Simulation summary

r2SCAN predicts that Pb₃ZnSTe₃ (R3m) (remark: without LO-TO splitting) has a highest-frequency Γ mode without LO–TO splitting of 308 cm^-1.
HSE06 predicts that platinum ditelluride (P-3m1) (+2% biaxial strain parallel to (0001)) has a calculated band gap Eg of 0.00 eV. In the lab, PtTe2 (1T monolayer, P-3m1) shows a band gap of 0.51 eV (monolayer, film, scanning tunneling spectroscopy).
vdW-DF2 gives C₁₀O₁₀Tc₂ (C2/c) (remark: doubtful) an orientationally averaged effective hole mass (harmonic average) of 4.648 m_0.
HSE06 predicts that h-tungsten trioxide (P6/mmm) (sheared by +1.12% between the [1-100] and [0001] axes) has a ⟨dNN⟩ of 1.896 angstrom, a min. O–1NN distance of 1.895 angstrom and a maximum first-shell O–neighbour separation r_max of 1.898 angstrom.
evGW0@r²SCAN predicts that Bi₂Se₂Te (R3m) has a calculated minimum direct band gap of 0.784 eV. Experimentally, Bi2Se2Te (alloy, R-3m) has a band gap of 0.25 eV (ARPES at 10-80 K).
PET-OMAD-S (machine-learned potential) gives LaSi₄C₄ (P-6m2) a mean atomic volume of 18.2 Å^3/atom.
PET-OMat-S (machine-learned potential) gives Co3Ag6Sn2Bi (P3m1) a Hill shear modulus of 15.30 GPa, an aggregate Young's modulus Y (VRH) of 43.24 GPa, an elastic stiffness constant C11 of 120.2 GPa, an elastic stiffness constant C12 of 93.04 GPa, an elastic stiffness constant C13 of 66.18 GPa and an elastic stiffness constant C33 of 84.31 GPa.
BEEF-vdW predicts that KGaPbS4 (I-4) has a ΔEf of -0.65 eV/atom.
HSE06 gives Ge₄TeF₆ (R3) a calculated minimum direct band gap of 1.994 eV.
mTASK gives PbHgSe₂ (Pnma) (remark: doubtful) an orientationally averaged effective hole mass (harmonic average) of 0.481 m_0.
PBEsol gives Sc₂MnCuSi₄ (Amm2) (-1.2% biaxial strain parallel to (001)) a mean atomic volume of 13.9 Å^3/atom.
BLYP gives Pt₂IrNiSi₄ (Pm) a mean atomic volume of 15.4 Å^3/atom.
N12-SX predicts that PbBi₂Te₂Se₂ (P2/m) (+3% uniaxial deformation along [100]) has a calculated minimum direct band gap of 0.850 eV.
rSCAN gives GaAl₅P₄N₂ (Cm) a calculated band gap Eg of 0.59 eV.
AM05 predicts that Mg4In3Cd (P4/mmm) has a ΔEf of -0.12 eV/atom.
PBEsol gives TiAlSe3 (Pnma) a mean atomic volume of 19.7 Å^3/atom.
HSE06 predicts that RaCaScPO₆ (F-43m) (same cell size and shape as RaCaScSbO₆) (remark: doubtful) has an electron effective mass m* of 1.69 m_0.
HSE06 gives CsSrBi (P4/nmm) (at 1 GPa) a (V − V0)/V0 of -5.915 %.
r2SCAN predicts that Cs₄Mg₂Cd₂Sb₃As (Fmm2) (at p = 2 GPa) has an orientationally averaged effective hole mass (harmonic average) of 0.424 m_0.
r²SCAN-L gives LiAg₂BiCl₆ (R3) (remark: doubtful: it includes the strain energy of another functional's geometry) a ΔEf of -1.09 eV/atom.
r2SCAN gives IrCuZn₆ (Pmm2) a B0 of 134 GPa.
LDA gives U₄ReOsAl₆ (P-3m1) (+3% uniaxial deformation along [0001]) a density of electronic states g(E) within roughly 0.4 eV on either side of the Fermi level of 1.685 states/eV per atom, a DOS spin polarization near EF of 27.25 %, a largest on-site spin moment of 1.489 μB, a strain energy Es of 8.568 meV/atom and a σ (uniaxial, tension positive) of 5.508 GPa.
G0W0+BSE gives C₄H₉NO₂Se (P-1) (same cell size and shape as C₄H₉NO₂S) a binding energy E_bind of the lowest momentum-direct exciton of 2.141 eV, a lowest dipole-allowed exciton energy of 5.764 eV and an index of refraction n at a wavelength of 589 nm accounting for electron-hole attraction of 1.722.
LDA gives MgTiN2 (I-42d) (remark: doubtful) an orientationally averaged effective hole mass (harmonic average) of 2.105 m_0.
HSE06 gives Nb₄MnCrB₄ (P4/m) an elastic stiffness constant C33 of 540.4 GPa, an elastic stiffness constant C44 of 249.9 GPa, a Poisson's ratio from the Hill-averaged bulk and shear moduli of 0.192, a longitudinal acoustic velocity (polycrystalline average) of 8.627 km s⁻¹, an aggregate shear-wave velocity VS of 5.327 km s⁻¹ and a θD from the mean sound velocity of 782.5 K.
AM05 predicts that CsRbSrH₄ (Cmcm) has an electron effective mass m* of 0.72 m_0.
HSEsol+SOC predicts that Nb₆FeBi₂ (P-62m) (-1.5% biaxial strain parallel to (11-20)) has a calculated band gap Eg of 0.00 eV.
HSE06 predicts that Cs₂MgCdAg₂S₄ (C222) (same cell size and shape as Cs₂MgZnAg₂S₄) has a calculated band gap Eg of 3.17 eV.
HSE06 gives Pb₄CdS₅ (R-3m) a calculated band gap Eg of 1.05 eV.
HSE06+D3 predicts that GeI3 (R-3) has an electron effective mass m* of 1.47 m_0.
r2SCAN predicts that V₅MnSi₂ (P-4m2) has a lattice parameter along the a axis of 4.614 angstrom, a c lattice constant of 4.635 angstrom, a crystal density of 6.157 g/cm³, a ⟨dNN⟩ of 2.374 angstrom, a min. Mn–1NN distance of 2.317 angstrom and a maximum first-shell Mn–neighbour separation r_max of 2.828 angstrom.
vdW-DF-C09 predicts that tin selenide (P2₁/m) (-1% uniaxial deformation along [100]) (remark: doubtful) has an orientationally averaged effective hole mass (harmonic average) of 0.171 m_0. As measured, unstrained SnSe (Pnma) has a hole mass of 0.35 m_e (photoemission).